Simulation summary

r2SCAN gives Ca<sub>2</sub>MgY [P4mm] a ρ<sub>ab</sub> (phonon-limited, 300 K) of 46.43 uOhm cm, a phonon-induced electrical resistivity in the c direction at 300 K of 39.00 uOhm cm, an electron-phonon interaction constant lambda of 0.311 and an average distance an electron travels between collisions at 300 K of 4.823 nm. r2SCAN gives Hf<sub>6</sub>CNO [P312] ([1-100] axis strained by -4.5%, remaining dimensions unchanged) (remark: without LO-TO splitting) an ω<sub>max</sub>(Γ) of 646 cm-1. HSE06 gives CuSi2 [P4/mmm] (remark: without LO-TO splitting) an ω<sub>max</sub>(Γ) of 346 cm-1. HSE06 predicts that Ca<sub>4</sub>Mg<sub>2</sub>SbAsBi<sub>2</sub> [Cm] has a theoretical electronic band gap of 0.95 eV. HSE06+D3(BJ) predicts that 3R-WS<sub>2</sub> [R3m] (+1% uniaxial strain parallel to [11-20]) has a theoretical minimum vertical band gap of 2.271 eV. Measurements on unstrained WS2 (3R, R3m) find a smallest direct gap of 2.06 eV (77 K, A exciton transition energy, exciton binding not added). PBEsol predicts that pseudocubic Si3P4 [P-43m] (remark: without LO-TO splitting) has an ω<sub>max</sub>(Γ) of 506 cm-1. In the lab, Si3P4 (P-43m) shows a highest zone-centre phonon of 494 cm⁻¹ (nanostructure, infrared absorption). LDA (VWN) predicts that YCuOTe [P4/nmm] (remark: doubtful) has a directionally averaged hole effective mass (harmonic mean) of 0.394 m₀. r2SCAN gives Li2RbPSe4 [I-42m] a m<sub>e</sub>* of 0.59 m₀. PBEsol gives SrPbHf2S5O [Imm2] a m<sub>e</sub>* of 0.37 m₀. r2SCAN gives SrGe<sub>2</sub>Se<sub>3</sub> [P-3m1] a directionally averaged hole effective mass (harmonic mean) of 0.286 m₀. MACE-MPA-0 (machine-learned potential) gives AgCuAl<sub>6</sub> [P4/mmm] a single-crystal elastic constant C44 of 10.00 GPa, an isotropic Poisson ratio (VRH) of 0.417, a v<sub>L</sub> (polycrystal) of 4.907 km s⁻¹, an aggregate shear-wave velocity V<sub>S</sub> of 1.853 km s⁻¹ and a θ<sub>D</sub> from the mean sound velocity of 249.1 K. AM05 predicts that FeB<sub>4</sub> [Immm] has a ΔE<sub>f</sub> of -0.21 eV atom⁻¹. LDA predicts that LiH [R3m] has a theoretical electronic band gap of 2.86 eV. HLE17 gives SiC [Imm2] ((010) biaxial strain, ε = +2.25%) a theoretical minimum vertical band gap of 2.594 eV. When unstrained SiC (3C, F-43m) is measured, the smallest direct gap is 6.0 eV (298 K). r2SCAN predicts that CaMgLuWO<sub>6</sub> [Cm] (remark: without LO-TO splitting) has an ω<sub>max</sub>(Γ) of 789 cm-1. r2SCAN gives La2PdCuAl4 [Amm2] a mass per unit volume of 5.481 g/cm³, a mean nearest-neighbour distance of 2.657 angstrom, an a of 7.037 angstrom, a lattice constant b of 4.183 angstrom, a lattice constant c of 11.44 angstrom and a ⟨d⟩ from the La site to its 17 NNs of 3.506 angstrom. r2SCAN+rVV10 gives Co2RuSn [Fm-3m] a density of states within about 0.2 eV of the Fermi energy of 0.578 states/eV per atom, an average electron speed at the Fermi level of 4.789 10⁵ m/s, a spin polarization P close to the Fermi level of -38.52 % and a maximum site-projected spin moment of 1.744 μ_B. PBEsol gives TiZrZn2 [P4/mmm] a ΔE<sub>f</sub> of -0.26 eV atom⁻¹. r2SCAN gives Ca<sub>2</sub>C<sub>3</sub> [Pnnm] a mass per unit volume of 2.266 g/cm³, a mean nearest-neighbour distance of 1.791 angstrom, an a of 5.577 angstrom, a lattice constant b of 6.937 angstrom, a lattice constant c of 4.402 angstrom and a ⟨d⟩ from the Ca site to its 5 NNs of 2.546 angstrom. HSEsol gives HfZrAu<sub>2</sub>Al<sub>2</sub> [Amm2] a theoretical electronic band gap of 0.00 eV. MEAM (force field) predicts that PdAl<sub>2</sub> [Fm-3m] ((001) biaxial strain, ε = +3.6%) has an E<sub>strained</sub> − E<sub>unstrained</sub> of 13.96 meV atom⁻¹ and a half-trace of the in-plane stress tensor (compression negative) of 3.954 GPa. r2SCAN predicts that Be<sub>2</sub>CdS<sub>2</sub>Se [Cmc2<sub>1</sub>] has a static k value of 9.2. PBEsol gives AgMgAsS4 [I-4] a volume of 21.5 A^3/atom. SevenNet-0+D3(BJ) (machine-learned potential) predicts that LiIn<sub>2</sub>NbO<sub>6</sub> [R3] has a single-crystal elastic constant C44 of 33.26 GPa, an isotropic Poisson ratio (VRH) of 0.304, a v<sub>L</sub> (polycrystal) of 4.809 km s⁻¹, an aggregate shear-wave velocity V<sub>S</sub> of 2.552 km s⁻¹ and a θ<sub>D</sub> from the mean sound velocity of 368.9 K. rMS-RPBEl predicts that Zr2TiPtSi4 [Pm] (on the lattice of Zr2TiNiSi4) (remark: doubtful: the average over energy may be far from the value at the Fermi level itself, and can even change the other way) has a density of states within about 0.2 eV of the Fermi energy of 0.407 states/eV per atom. HISS predicts that Sc<sub>2</sub>PtGa<sub>3</sub> [P3m1] has a density of states within about 0.2 eV of the Fermi energy of 0.355 states/eV per atom. r2SCAN+SOC gives LaAg<sub>2</sub>Al<sub>2</sub> [I4/mmm] ((110) biaxial strain, ε = +0.75%) a volume of 21.6 A^3/atom. PBEsol gives Zr2S [P63/mmc] (+0.75% uniaxial strain along [0001]) a lowest q = 0 optical phonon frequency ν<sub>opt</sub> (minus sign if imaginary) of 76.86 cm-1. LDA predicts that Rh<sub>2</sub>PdSn [I4/mmm] has a volume of 14.8 A^3/atom. TASK predicts that HfW2TiO8 [Imm2] (on the lattice of HfZr2TiO8) has a magnetic moment per atom of 0.17 μ_B/atom. HSE06 gives LuScCu<sub>2</sub>O<sub>2</sub>Se<sub>2</sub> [P4mm] a ΔE<sub>f</sub> of -2.06 eV atom⁻¹. HSE06 predicts that NbRu2Al [Fm-3m] (+0.8% uniaxial strain along [001]) has an E<sub>strained</sub> − E<sub>unstrained</sub> of 1.110 meV atom⁻¹ and a uniaxial stress (tension positive) of 3.104 GPa.